Simulation summary

hexagonal intermetallic UGa$_2$ (P6/mmm, no. 191) was studied in PET-OMat-S (machine-learned potential) (remark: doubtful: the cell's symmetry or starting geometry may have kept it from a lower structure; without LO-TO splitting), where its maximum zone-center phonon frequency (no LO-TO splitting) equals 167 cm^-1.
Within r²SCAN, orthorhombic B$_3$AlAs$_4$ (Amm2, no. 38) is found to have a compression modulus of 112 GPa.
Experiment gives AgNbO3 (Pbcm) a volume of 12.15 Å³/atom (292 K, diffraction). Within PET-OMAD-S+D3(BJ) (machine-learned potential), monoclinic AgNbO$_3$ (silver niobium oxide) (C2/m, no. 12) is found to have a V/N of 12.6 Å3/atom.
Within GGA-PBEsol, Nb2FeNi9 (P4/mmm) (on the lattice of Zr2FeNi9) is found to have a net magnetic moment μ of 0.35 μB per atom.
trigonal Hf$_2$Mo$_3$N$_4$ (hafnium molybdenum nitride) (P$\bar{3}$m1, no. 164) was studied in GGA-PBEsol, where its V/N equals 11.3 Å3/atom.
Within HSE, orthorhombic Fe$_3$B (iron boride) (Pnma, no. 62) (+1% biaxial strain parallel to (010)) is found to have a computed band-gap energy of 0.00 eV.
Within r²SCAN, orthorhombic ordered LaCd$_3$Si$_{0.5}$Ge$_{0.5}$ (Amm2, no. 38) is found to have a density of states within about 0.2 eV of the Fermi energy of 0.261 states/eV per atom.
In the lab, MnTiO3 (pyrophanite, R-3) shows a formation enthalpy of -1350.7 kJ/mol (298 K). Within GGA-PBEsol, perovskite MnTiO$_3$ (remark: not the ground state) is found to have a formation energy from the elements of -2.42 eV per atom.
tetragonal ordered HgS$_{0.75}$Se$_{0.25}$ (P$\bar{4}$m2, no. 115) was studied in GGA-PBEsol, where its ρ equals 7.699 g/cm3, its mean NN distance equals 2.566 Å, its unit-cell parameter a equals 4.210 Å, its c lattice constant equals 11.89 Å and its average distance from the Hg site to its 4 nearest neighbors equals 2.578 Å.
Within DFT-LDA, In2AlBN4 (Pm) is found to have a computed minimum direct band gap of 1.104 eV.
Within DFT-LDA, tetragonal intermetallic Ti$_2$Nb$_2$WRu$_3$ (P4/mmm, no. 123) is found to have a computed band-gap energy of 0.00 eV.
NbFe4Co (F-43m) was studied in PET-OMat-S (machine-learned potential), where its formation energy from the elements equals -0.05 eV per atom.
V2OH2F2 (C2/c) (+3.6% shear strain between [010] and [001]) was studied in TASK, where its highest spin magnetic moment among all atomic sites equals 2.108 Bohr magnetons.
Within Stillinger-Weber (force field), orthorhombic Hg$_6$SSe$_2$Te$_3$ (Pmm2, no. 25) is found to have a min. optical phonon freq. at Γ (imag. as negative) of 29.92 cm^-1.
Within PET-OMat-S (machine-learned potential), Cu4Ru2NiAl9 (P4mm) (remark: without LO-TO splitting) is found to have a maximum zone-center phonon frequency (no LO-TO splitting) of 366 cm^-1.
TaSnS2Se2 (P-3m1) was studied in optB86b-vdW, where its density of states within about 0.2 eV of the Fermi energy equals 0.401 states/eV per atom.